| compound | symmetry | system | experiment | functional | remark | result |
|---|---|---|---|---|---|---|
| ZrAg5O3 | P31m, trigonal | - | - | r²SCAN | - | lowest q = 0 optical phonon frequency ν_opt (minus sign if imaginary) 52.39 cm⁻¹ |
| YZn2SbO6 | R3, rhombohedral | - | - | r2SCAN+D3(BJ) | without LO-TO splitting | highest Γ-point phonon frequency 711 cm⁻¹ |
| Ta2SiC | P63/mmc, hexagonal | - | - | LDA | - | calculated bandgap energy 0.00 eV |
| Li10N3Br | P-6m2, hexagonal | -1% biaxial strain in the (0001) plane | - | GGA-PBEsol | without LO-TO splitting | highest Γ-point phonon frequency 701 cm⁻¹ |
| Y2TeSe3 | P-4m2, tetragonal | - | - | vdW-DF-cx | - | calculated bandgap energy 0.00 eV |
| LaZr2N3 | I4/mmm, tetragonal | - | - | MACE-MPA-0 (machine-learned potential) | - | cell volume per atom 14.2 Å3/atom |
| MgNbZn2 | Fm-3m, cubic | - | - | r²SCAN | - | cell volume per atom 16.2 Å3/atom |
| GeSiCSn | Cc, monoclinic | - | - | HISS | - | calculated bandgap energy 0.75 eV |
| SiS2 | Pna21, orthorhombic | - | - | HSE | - | lowest q = 0 optical phonon frequency ν_opt (minus sign if imaginary) 91.25 cm⁻¹ |
| CaZr2Ru2 | I4/mmm, tetragonal | - | - | rev-vdW-DF2 | - | DOS near EF (about ±0.2 eV) 0.648 states/eV per atom |
| B19 VPt | - | +4.5% uniaxial strain along [001] | unstrained VPt (P4/mmm): volume = 14.08 Å³/atom (diffraction) | rVV10 | - | cell volume per atom 14.9 Å3/atom |
| Ti3Mo3Ge2Si | P-62m, hexagonal | - | - | r²SCAN | - | cell volume per atom 15.4 Å3/atom |
| GaSH | P-6m2, hexagonal | - | - | r²SCAN | - | cell volume per atom 12.0 Å3/atom |
| RbVBr6 | C2/m, monoclinic | - | - | HSE | - | cell volume per atom 37.1 Å3/atom |
| BiAlF6 | R-3, rhombohedral | - | - | GGA-PBEsol | - | K0 14 GPa |
| TiNbO4 | I-4m2 | +2% uniaxial strain along [001] | - | GGA-PBEsol | - | DOS near EF (about ±0.2 eV) 0.630 states/eV per atom; spin polarization ratio near the Fermi energy 62.59 %; maximum site-projected spin moment 0.363 μB; strain energy 1.097 meV per atom; uniaxial stress (+ tensile, − compressive) 1.525 GPa |